Calculated properties

Crystal	Space group	System	Theory	Remark	Result	measured
HfRhP	P-62m, No. 189	-	revTPSS	-	N(E) within ~0.2 eV of E_F 0.387 states/eV per atom	-
Sn2Si3Ge3	Pm	-1% uniaxial strain along [001]	r2SCAN	-	d_max from Ge to its first coordination shell 2.649 Å; ⟨ε_⊥⟩ 0.191 %	-
BiSBr	P21/m	+0.8% biaxial strain in the (100) plane	SCAN+rVV10	-	volume 30 A^3/atom	unstrained BiSBr (Pnma): volume 26.00 Å³/atom (diffraction)
Ni₅Al₃	Im-3m, No. 229	-	LDA (VWN)	-	N(E) within ~0.2 eV of E_F 0.573 states/eV per atom	-
BaCdOPo	P63mc	+2.25% biaxial strain in the (10-10) plane	vdW-DF2	-	E(ε) − E(0) 5.348 meV/atom; average in-plane stress (tensile positive) 1.148 GPa	-
Li2YAlO4	I-42m	-	PBEsol	-	static dielectric constant 13	-
TiTaMoAl	F-43m	-	PET-OMAD-S (machine-learned potential)	-	bulk modulus B 171 GPa	-
LaPtSb	F-43m	-	r2SCAN	-	bulk modulus B 93 GPa	-
BaSrCl2Br2	P4mm	-	r2SCAN	-	static dielectric constant 8	-
MnAu2Ga	Fm-3m	+2.4% uniaxial strain along [110], other dimensions held	PBEsol+DMFT	-	largest long-lived d-shell local moment in the paramagnetic state 3.836 Bohr magnetons; largest instantaneous d-shell moment m_inst 3.925 Bohr magnetons	-
Sc₆AlN₇	Immm, No. 71	-	HSE06	-	lattice constant a 3.127 Å; unit-cell parameter b 4.460 Å; unit-cell parameter c 21.89 Å; theoretical density 4.295 g/cm³; mean nearest-neighbor separation 2.192 Å	-
HfTiS₄	C2/c, No. 15	-	LDA	doubtful: it includes the strain energy of another functional's geometry	ΔH_f -1.6 eV per atom	-
Sc4AgZn	P4/mmm	-	MACE-MPA-0 (machine-learned potential)	-	bulk modulus B 53 GPa	-
InGaV₂O₈	C2/m, No. 12	-	SevenNet-l3i5 (machine-learned potential)	-	arithmetic mean of the Voigt and Reuss shear moduli 40.60 GPa; E_VRH 104.3 GPa; ν (Hill average) 0.285; longitudinal sound velocity v_l (polycrystalline) 5.577 km/s; polycrystalline transverse sound velocity 3.060 km/s; θ_D from elastic constants 429.5 K	-
L10 VPt	-	+4.5% equibiaxial strain in (100)	HSE12s	-	volume 15 A^3/atom	unstrained VPt (P4/mmm): volume 14.08 Å³/atom (diffraction)
TaRhPt	P6₃/mmc, No. 194	-	PBEsol	-	c33 497.5 GPa; c44 42.60 GPa; ν (Hill average) 0.381; longitudinal sound velocity v_l (polycrystalline) 4.628 km/s; polycrystalline transverse sound velocity 2.028 km/s; θ_D from elastic constants 273.4 K	-
Li₂AuCu₃	P4/mmm, No. 123	-	r2SCAN	-	ΔH_f 0.0 eV per atom	-
Hf3ZrTa4N4	I4mm	-	r²SCAN+SOC	-	ΔH_f -1.2 eV per atom	-
bcc Nb	-	-1% equibiaxial strain in (001)	PBEsol	-	volume 17 A^3/atom	unstrained Nb (Im-3m): volume 17.98 Å³/atom (diffraction)
3C-SiC	-	+1.5% equibiaxial strain in (110)	Tersoff (force field)	-	E(ε) − E(0) 7.656 meV/atom; average in-plane stress (tensile positive) 8.155 GPa	-
In₄Se₅S	Cm, No. 8	[010] axis strained uniaxially by +2.4%	HSE06+D3(BJ)	-	computed smallest direct gap 1.057 eV; E(ε) − E(0) 3.844 meV/atom; σ_uniaxial (tensile > 0) 2.090 GPa	-
MoNiAl₂	Fm-3m, No. 225	+2% equibiaxial strain in (001)	LDA	doubtful	E(ε) − E(0) 7.201 meV/atom	-
Bi₄Se₃STe₂	Pm, No. 6	-	SevenNet-l3i5+D3(BJ) (machine-learned potential)	-	bulk modulus B 27 GPa	-
Mg3Sc2Ru	P4/mmm	-	PBEsol+DMFT	-	largest long-lived d-shell local moment in the paramagnetic state 0.059 Bohr magnetons; largest instantaneous d-shell moment m_inst 1.438 Bohr magnetons; quasiparticle mass enhancement 1/Z 1.021	-